Calculated properties

formula  space group  system  method  remark  result  measured
Hf3SiO  Cmcm  -  DFT-PBEsol  without LO-TO splitting  highest-frequency Γ mode without LO–TO splitting 476 cm^-1  -
hexagonal N2Sc3Sn  P63/mmc, no. 194  -  DFT (r2SCAN)  -  mean density of states in a window of roughly ±0.4 eV centred on E_F 0.242 states/eV per atom; G_H 99.90 GPa; Young's modulus (Voigt–Reuss–Hill average) 241.5 GPa; single-crystal elastic constant C11 285.2 GPa; single-crystal elastic constant C12 75.20 GPa; single-crystal elastic constant C13 63.06 GPa  -
trigonal BaPb2Te3  P-3m1, no. 164  (0001)-plane biaxial strain: +1%  DD-r2SCANH  -  calculated band gap 1.81 eV  -
rhombohedral Co2Fe2Ni  R3m, no. 160  -  EAM (force field)  -  wavenumber of the lowest-lying optical phonon at the Brillouin zone centre (negative if imaginary) 67.02 cm^-1  -
cubic AlLaO3  -  -  revM06  -  calculated lowest direct bandgap 6.957 eV  AlLaO3 (perovskite, R-3c): band gap = 5.6 eV
rhombohedral Al5As2In2P5  R3m, no. 160  -  DFT (r2SCAN)  -  direction-averaged hole mass m_h (harmonic mean) 0.366 m0  -
cubic Li3N  Pm-3m, no. 221  -  DFT-PBEsol  -  bulk modulus B 42 GPa  -
HfSn2TiS8  C2/m  +1.2% biaxial strain in the (001) plane  DFT (r2SCAN)  -  E(ε) − E(0) 1.942 meV atom⁻¹; ⟨σ_∥⟩ (tension positive) 1.232 GPa  -
rhombohedral Al3Co3Cu  R3m, no. 160  -  HSEsol  -  calculated band gap 0.00 eV  -
tetragonal CuHf2IrTi2  P4/mmm, no. 123  -  DFT (r2SCAN)  -  lattice parameter a 3.093 Å; c 10.61 Å; density 11.60 g/cm^3; average nearest-neighbor distance ⟨d_NN⟩ 2.757 Å; shortest Ir–neighbor distance in the first coordination shell 2.698 Å; distance from iridium to the furthest atom in its first coordination sphere 2.698 Å  -
orthorhombic BC3V3  Imm2, no. 44  -  DFT (r2SCAN)  -  mean density of states in a window of roughly ±0.2 eV centred on E_F 0.659 states/eV per atom  -
tetragonal AuInMn  I4mm, no. 107  -  PET-OMat-S (machine-learned potential)  -  G_H 19.49 GPa; Young's modulus (Voigt–Reuss–Hill average) 53.70 GPa; single-crystal elastic constant C11 94.03 GPa; single-crystal elastic constant C12 60.38 GPa; single-crystal elastic constant C13 65.31 GPa; single-crystal elastic constant C33 88.16 GPa  -
cubic Cr3Ge  Fm-3m, no. 225  (111)-plane biaxial strain: +0.5%  hybrid DFT (HSE06)  -  mean density of states in a window of roughly ±0.2 eV centred on E_F 0.422 states/eV per atom; spin polarisation near the Fermi level -96.68 %; maximum atom-resolved spin moment 3.198 μ_B  -
cubic CSiY3  Pm-3m, no. 221  -  hybrid DFT (HSE06)  -  calculated band gap 0.00 eV  -
triclinic C16H2Br2F10N4  P-1, no. 2  -  HISS  -  calculated band gap 3.27 eV  -
trigonal CGe3PbSi3  P3m1, no. 156  -  PET-OMAD-S (machine-learned potential)  -  formation energy from the elements 0.32 eV per atom  -
tetragonal ordered Cd0.2Hg0.8S  I-4, no. 82  -  DFT-PBEsol  -  bulk modulus B 60 GPa  -
trigonal Al2Cd2SeTe4  P-3m1, no. 164  -  r2SCAN+D3(BJ)  -  formation energy from the elements -0.49 eV per atom  -
orthorhombic Ag2Au2BaMg6  Amm2, no. 38  -  DFT (r2SCAN)  -  formation energy from the elements -0.39 eV per atom  -
rhombohedral CNb2O2  R-3m, no. 166  -  r2SCAN+D3(BJ)  -  formation energy from the elements -1.85 eV per atom  -
monoclinic O3Pd5S5  Cm, no. 8  -  DFT (LDA)  -  mean density of states in a window of roughly ±0.4 eV centred on E_F 0.480 states/eV per atom  -
monoclinic AlIn5P6  C2/m, no. 12  -  DFT (r2SCAN)  doubtful: this method may have relaxed the cell to another structure than the given one  V/N 20.6 Å³ per atom  -
CuBiW2O8  P1  -  DFT (LDA)  -  V/N 12.6 Å³ per atom  volume = 13.12 Å³/atom (diffraction)
monoclinic Ag2CdS2Se2Si  C2, no. 5  -  PBEsol+D3(BJ)  -  direction-averaged hole mass m_h (harmonic mean) 0.996 m0  -